Computed values

Task: estimate the PBEsol result for Li2CN2 (I4/mmm) (remark: without LO-TO splitting).
Answer: highest zone-center phonon 2062 cm⁻¹
In the lab, it shows a highest zone-centre phonon of 2035 cm⁻¹ (powder, diffuse-reflectance FTIR).

Q: What does PBE give for Ga₂Ge (I4/mcm, tetragonal)?
A: The density of states within about 0.2 eV of the Fermi level is 0.385 states/eV per atom.

Q: What does GW (G₀W₀@PBEsol) give for rock salt ZnO (Fm3̄m, cubic)?
A: The computed smallest direct gap is 3.479 eV.
As measured, ZnO (P63mc) has a band gap of 3.35 eV (300 K).

Task: estimate the PBEsol result for Ti2Ga (P63/mmc) (-4.5% biaxial strain in the (0001) plane).
Answer: density of states within about 0.2 eV of the Fermi level 0.918 states/eV per atom, Drude plasma energy (mean over directions) 3.487 eV, Drude plasma energy (in the basal plane) 3.145 eV, Drude plasma energy (along c) 4.085 eV, resistivity times mean free path, ρλ (mean over directions) 11.94 10⁻¹⁶ Ω m² and resistivity times mean free path, ρλ (in the basal plane) 13.86 10⁻¹⁶ Ω m²

Q: What does PBEsol give for monoclinic LaNbO₄?
A: The computed smallest direct gap is 3.784 eV.
Experiment gives it a band gap of 4.35 eV (monoclinic fergusonite, powder, UV-vis diffuse reflectance).

Task: estimate the PBEsol result for zinc blende ZnS (remark: without LO-TO splitting).
Answer: highest zone-center phonon 282 cm⁻¹
When it is measured, the highest zone-centre phonon is 277.5 cm⁻¹ (16 K, Raman scattering).

Q: What does LDA give for ordered Hg₀.₅Zn₀.₅Te (P3m1, trigonal)?
A: The volume is 29.8 Å³ per atom.

Q: What does PET-OMAD-S (machine-learned potential) give for HfTa₃C₄ (Pm3̄m, cubic)?
A: The formation energy is -0.79 eV per atom.

Q: What does PBEsol give for damiaoite (PtIn₂)?
A: The phonon-limited resistivity at 300 K is 5.7 μΩ cm.

Task: estimate the GW (G₀W₀@PBEsol) result for HfNiGe (F4̄3m, cubic) (ε_biax = -3.6% in the (001) plane, all other strains zero).
Answer: computed smallest direct gap 1.773 eV

Task: estimate the PBEsol result for Ca3Ga3Sn2GeH3 (R3).
Answer: formation energy -0.45 eV per atom

Q: What does HSE06@PBE give for CsNaS (P4/nmm, tetragonal)?
A: The computed band gap is 3.66 eV.

Task: estimate the PET-OMat-S (machine-learned potential) result for Na3As-type Li₃P ((0001)-plane biaxial strain: +2%).
Answer: lowest optical phonon at the zone centre (negative if imaginary) 115.7 cm⁻¹

Task: estimate the r²SCAN result for CsRb3H4 (Pm-3m).
Answer: electron effective mass 0.49 electron masses

Task: estimate the PBEsol result for LaMg₂ (Fd3̄m, cubic) (remark: without LO-TO splitting).
Answer: highest zone-center phonon 305 cm⁻¹

Q: What does r²SCAN give for bct In (uniaxially strained by -1.2% along [100]) (remark: doubtful: the k-mesh, or the interpolation on it, may be too coarse)?
A: The energy relative to the unstrained cell is -0.455 meV/atom and the uniaxial stress, positive in tension is -0.180 GPa.

Q: What does PBE give for GaAl2N3 (I4/mmm) (-0.75% biaxial strain in the (100) plane)?
A: The volume is 8.9 Å³ per atom.

Q: What does PBEsol give for AlBP₂ (P3m1, trigonal)?
A: The lowest optical phonon at the zone centre (negative if imaginary) is 120.1 cm⁻¹, the mean lattice thermal conductivity at 300 K is 56.56 W/(m K), the lattice thermal conductivity across the c axis at 300 K is 60.99 W/(m K) and the mean lattice thermal conductivity at 300 K with a single isotope of each element is 57.36 W/(m K).

Task: estimate the LDA result for LiZnP (F-43m) (at 12 GPa).
Answer: volume 13.0 Å³ per atom
In the lab, LiZnP (F-43m) at ambient pressure shows a volume of 16.08 Å³/atom (diffraction).

Task: estimate the PET-OMAD-S (machine-learned potential) result for CaSi₂ (I4₁/amd, tetragonal) (remark: without LO-TO splitting).
Answer: highest zone-center phonon 478 cm⁻¹
In experiments on CaSi2 (layered Zintl phase, R-3m), the highest zone-centre phonon is 415 cm⁻¹ (powder, Raman spectroscopy).

Q: What does PBE give for L12 LaTl3 (Pm-3m) (remark: doubtful)?
A: The mean Fermi velocity is 5.934 10⁵ m/s.

Q: What does PET-OMat-S (machine-learned potential) give for W3Ru (Pm-3m)?
A: The formation energy is 0.25 eV per atom.

Q: What does rigid-ion Morse (force field) give for quartz (SiO₂) (P3₁21, trigonal)?
A: The volume is 12.7 Å³ per atom.
As measured, it has a volume of 12.56 Å³/atom (diffraction).

Q: What does r²SCAN give for fcc Ir ((001)-plane biaxial strain: +1.5%)?
A: The phonon-limited resistivity at 300 K is 5.3 μΩ cm.
When unstrained Ir (Fm-3m) is measured, the resistivity is 4.93 μΩ cm (near 273 K (temperature printed as 237 K)).